First-principles data

At the DFT-r2SCAN level, the (212) surface of ZrTaRu2 [P4/mmm] shows a work function Φ of 3.81 eV. According to a hydrogen-like model (on r²SCAN+rVV10's band mass), a Mg<sub>As</sub> center in trigonal GeAs<sub>4</sub>Te<sub>7</sub> [No. 164] (remark: a hydrogen-like estimate) has an acceptor ionization energy of 0.00 eV and an energy separation between the deepest defect level and the nearest band edge of 0.00 eV. At the DFT-r2SCAN level, the (20-21) facet of hexagonal YPt<sub>5</sub> [No. 191] shows a specific surface energy of 1.65 J/m^2. At the DFT-r2SCAN level, the (211) surface of L12 YPt3 [Pm-3m] shows a work function Φ of 4.16 eV. At the DFT-r2SCAN level, rhombohedral La<sub>2</sub>MgTiO<sub>6</sub> (lanthanum magnesium titanate) [No. 148] shows a ΔH<sub>f</sub> of -3.56 eV per atom. According to DFT-r2SCAN, the (10-10) facet of hexagonal Nb<sub>3</sub>Al (triniobium aluminide) [No. 194] has a work function Φ of 4.78 eV. At the r²SCAN+rVV10 level, rhombohedral Rb<sub>4</sub>BaI<sub>6</sub> [No. 167] shows a ΔH<sub>f</sub> of -1.78 eV per atom. According to r²SCAN+rVV10, monoclinic RhB<sub>26</sub>N<sub>27</sub> [No. 8] has a magnetic moment per atom of 0.00 μB/atom. At the r²SCAN+rVV10 level, tetragonal Nd<sub>4</sub>AlSe<sub>3</sub> [No. 139] shows a V/N of 27.2 Å³/atom. According to DFT-r2SCAN, orthorhombic Ni<sub>9</sub>InSb<sub>2</sub> [No. 63] has a magnetic moment per atom of 0.00 μB/atom. At the DD-r²SCANH level, rhombohedral NaDySe<sub>2</sub> [No. 166] (remark: 4f levels left out) shows a calculated band gap E<sub>g</sub> of 3.18 eV. At the DFT-r2SCAN level, the (001) facet of tetragonal AgIn<sub>3</sub>As<sub>2</sub>Se<sub>2</sub> [No. 115] shows an ionization energy of 5.82 eV. According to r²SCAN+rVV10, the (21-30) facet of hexagonal ordered ThMg<sub>1.5</sub>Cd<sub>0.5</sub> [No. 194] has a work function Φ of 3.60 eV. According to DFT-r2SCAN, the (110) facet of CsCl-type ScPd has a specific surface energy of 1.28 J/m^2. According to DFT-r2SCAN, the (101) facet of orthorhombic UPt [No. 63] has a work function Φ of 3.29 eV. According to DFT-HSE06, Bi3SbO7 [P-1] has a calculated band gap E<sub>g</sub> of 3.65 eV. When Bi3SbO7 (P-1) is measured, the band gap is 2.71 eV (powder, UV-vis diffuse reflectance). At the DFT-HSE06 level, hexagonal SrBe<sub>3</sub>O<sub>4</sub> [No. 190] shows a calculated min. direct gap of 5.74 eV. At the DFT-r2SCAN level, monoclinic LiCa<sub>7</sub>V<sub>8</sub>O<sub>16</sub> [No. 12] shows a V/N of 11.2 Å³/atom. According to DFT-r2SCAN, hexagonal Li<sub>2</sub>Ca<sub>6</sub>Tl [No. 189] (remark: the magnetic order is undecided) has a maximum atomic magnetic moment μ<sub>max</sub> of 0.06 Bohr magnetons, a saturation magnetic polarisation J<sub>s</sub> of 0.03 T and a magnitude of the spin polarization at the Fermi level of 32 %. According to QSGW, β-tin selenide [No. 63] has a calculated band gap E<sub>g</sub> of 0.80 eV. In experiments on SnSe (orthorhombic GeSe-type, Pnma), the band gap is 0.92 eV. According to r²SCAN+U, monoclinic Mg<sub>4</sub>FeO<sub>5</sub> [No. 12] has a ΔH<sub>f</sub> of -2.72 eV per atom. At the r²SCAN+D4 level, rhombohedral Sb2Te3 [R-3m] shows an equilibrium crystal shape (ECS) elongation of 1, an equilibrium morphology flatness of 2.29, a surface area fraction of the dominant form on the equilibrium crystal shape of 46 %, a weighted surface energy γ̄ (Wulff shape) of 0.24 J/m^2, an E<sub>f</sub> of a 5 nm nanoparticle of -0.061 eV per atom and a sphericity of the Wulff shape of 0.84. At the r²SCAN+U level, tetragonal FeSb<sub>2</sub>O<sub>4</sub> [No. 135] shows a magnetic moment per atom of 0.00 μB/atom. According to DFT-r2SCAN, rhombohedral CdIn<sub>4</sub>P<sub>4</sub>Se [No. 160] has a ΔH<sub>f</sub> of -0.44 eV per atom. According to DFT-r2SCAN, orthorhombic Ti<sub>2</sub>ZnN [No. 63] has an equilibrium crystal shape (ECS) elongation of 1.01, an equilibrium morphology flatness of 1.17, a surface area fraction of the dominant form on the equilibrium crystal shape of 38 %, a weighted surface energy γ̄ (Wulff shape) of 1.889 J/m^2, an E<sub>f</sub> of a 5 nm nanoparticle of -0.979 eV per atom and a sphericity of the Wulff shape of 0.90. At the DFT-r2SCAN level, orthorhombic CeNiRu<sub>2</sub>B<sub>2</sub> [No. 65] shows a ΔH<sub>f</sub> of -0.58 eV per atom. According to DFT-r2SCAN, rhombohedral Hf<sub>5</sub>N<sub>4</sub> [No. 166] has a magnetic moment per atom of 0.00 μB/atom. At the r²SCAN+rVV10 level, Ag16PdSn7Te16Se8 [Pm] shows a magnetic moment per atom of 0.00 μB/atom. At the DFT-r2SCAN level, hexagonal TaCoOs [No. 194] shows a density ρ of 17.27 g/cm3, a signed distance to the hull of all other phases (positive above) of 29 meV/atom, a cohesive energy per atom of 7.16 eV per atom and an electronic density of states at the Fermi level N(E<sub>F</sub>) of 0.44 per eV per atom. According to r²SCAN+rVV10, PtCuSn2 [P-3m1] has a calculated band gap E<sub>g</sub> of 0.00 eV. At the DFT-r2SCAN level, the (010) surface of Ca2Rh3Ga5 [Ibam] shows a specific surface energy of 1.02 J/m^2. At the DFT-r2SCAN level, LaZrSbO6 [P312] shows a ΔH<sub>f</sub> of -2.92 eV per atom.